Ga5As3Sb2 in Imm2; GGA-PBE; lattice constant a: 4.205 Å; lattice parameter b: 21.02 Å; c: 5.915 Å; calculated density: 5.189 g/cc; avg. NN distance rNN: 2.524 Å
LaNd in R-3m, -0.75% (0001) biaxial strain; GGA-PBE; out-of-plane strain ε⊥ for the (0001) orientation: 0.295 %
HfP2S6 in Fdd2, +1% biaxial strain in the (001) plane, other dimensions held; r2SCAN meta-GGA; calculated smallest valence-to-conduction band gap at the same k-point: 2.742 eV
Pt4MoW6Nb in Pm; SevenNet-l3i5 (machine-learned potential); incompressibility: 284 GPa
ordered Li3Cd0.5Zn0.5 in R-3m; GGA-PBEsol (remark: without LO-TO splitting); highest phonon wavenumber at q = 0 (without LO–TO splitting): 411 1/cm
Ag7InO4 in R-3m; GGA-PBEsol; mh* (harmonic average over directions): 0.308 m₀
HfPtS2Se2 in Pm, -3% uniaxial strain along [010]; HSE06@PBE; calculated Eg: 0.83 eV
β-SnSe in Cmcm; HSE06@PBE (remark: doubtful); calculated smallest valence-to-conduction band gap at the same k-point: 1.349 eV [expt.: SnSe (orthorhombic (GeS-type, Pnma)): smallest direct gap 1.07 eV (single crystal, 20 K, photoreflectance)]
SnPbTl2F6 in P4/mmm; DFT-LDA (remark: doubtful); effective mass of electrons: 0.52 m₀
B2 MnNi; PET-OMat-S (machine-learned potential); VRH shear modulus G: 49.26 GPa; E_Hill: 134.2 GPa; elastic modulus C11: 185.2 GPa; elastic modulus C12: 150.7 GPa; elastic modulus C13: 152.2 GPa; elastic modulus C33: 183.5 GPa
fcc Co, FM state; r2SCAN meta-GGA; magnetic moment: 1.84 μB per atom [expt.: Co (fcc, Fm-3m): saturation moment per atom 1.7 μB (approximate value)]
Ge2VSbTe5 in P3m1, -1.6% biaxial strain in the (0001) plane; HSE06 hybrid DFT; calculated Eg: 0.00 eV